Calculated properties

rev-vdW-DF2 predicts that a nanosheet of Zr₃Se₄Te₂ has a mean NN distance of 2.740 angstrom, a distance between the outermost atomic planes of 16.16 angstrom, a cell length a of 3.823 angstrom and an average Zr-site bond length (6 nearest neighbors) of 2.766 angstrom.
GGA-PBEsol gives BaSnTi₂O₆ (Pmm2) a lowest zone-center optical phonon frequency (negative if imaginary) of 80.21 cm-1, a ⟨ε_∞⟩ of 6.293 and a n_∞ (orientational average) of 2.509.
GGA-PBEsol predicts that Cs₂CrCl₄ (I4/mmm) (+2% biaxial strain in the (001) plane) has a mean atomic volume of 30.7 Å^3/atom.
PET-OMat-S (machine-learned potential) gives TiMoN2 (P3m1) (-2% biaxial strain in the (0001) plane) a total energy per atom referenced to zero strain of 15.34 meV/atom and a direction-averaged in-plane stress σ_ip (positive for tension) of -12.96 GPa.
rev-vdW-DF2 predicts that MnPSe3 (C2/m) (on the lattice of MnPS3) has a mean NN distance of 2.292 angstrom and a mean first-shell distance at the Se site of 2.224 angstrom.
GGA-PBEsol gives Ni₂AuSn (Fm3̄m) (remark: without LO-TO splitting) a highest-frequency Γ mode without LO–TO splitting of 200 cm-1.
GGA-PBE gives In₂Ga₂AlSb₅ (R3m) (+1.5% biaxial strain in the (0001) plane) a lowest zone-center optical phonon frequency (negative if imaginary) of 27.35 cm-1.
SevenNet-0 (machine-learned potential) predicts that Mg₂CdZnO₄ (P3m1) (P3m1 order with 10% unlike pairs) has a mean atomic volume of 13.4 Å^3/atom.
GGA-PBEsol gives ZnSiO₃ (Imm2) (+2.4% biaxial strain in the (100) plane, other dimensions held) a direction-averaged hole mass m_h (harmonic mean) of 0.923 mₑ, a total energy per atom referenced to zero strain of 14.49 meV/atom and a direction-averaged in-plane stress σ_ip (positive for tension) of 10.83 GPa.
GGA-PBE gives Cd4HgS2Te3 (Cm) (-2% biaxial strain in the (100) plane) a maximum distance from Hg to its first-shell neighbors of 2.855 angstrom and a strain along the (100) plane normal of 2.064 %.
PET-MAD-S 1.6 (machine-learned potential) predicts that K₂Cd₃Ga₃ (R3m) has a c11 of 16.65 GPa, a c12 of 25.74 GPa, a c13 of 19.89 GPa, a c33 of 68.76 GPa and a c44 of -1.07 GPa.
GGA-PBE gives TaW₂MoSe₈ (P6̄m2) a density of states N(E) averaged over approximately E_F ± 0.4 eV of 0.200 states/eV per atom.
GGA-PBE gives Y₂Sc₃GaN₆ (Cm) a crystal density of 5.200 g/cm³, a mean NN distance of 2.225 angstrom, a cell length a of 16.88 angstrom, a length of lattice vector b of 3.255 angstrom, a c-axis lattice parameter of 5.694 angstrom and a lattice parameter β (conventional cell) of 107.8 degrees.
GGA-PBE gives NbMoN₂ (P4/mmm) a density of states N(E) averaged over approximately E_F ± 0.2 eV of 0.627 states/eV per atom and a ⟨v_F⟩ of 5.303 10⁵ m/s.
TPSS gives TaReS₄ (P6̄m2) a density of states N(E) averaged over approximately E_F ± 0.2 eV of 0.691 states/eV per atom.
GGA-PBEsol gives 15R-SiC (R3m) (+1% biaxial strain in the (0001) plane) a lowest zone-center optical phonon frequency (negative if imaginary) of 161.5 cm-1, a ⟨ε_∞⟩ of 7.231, a n_∞ (orientational average) of 2.689 and a birefringence Δn (n_e − n_o) of 0.035. As measured, SiC (15-layer polytype, R3m) has a size of the birefringence of 0.0474 (doped, at 584 nm, interference fringes in a prism). As measured, unstrained SiC (15R, R3m) has an electronic permittivity of 6.52 (in the basal plane, 300 K) and a refractive index of 2.65 (in the basal plane).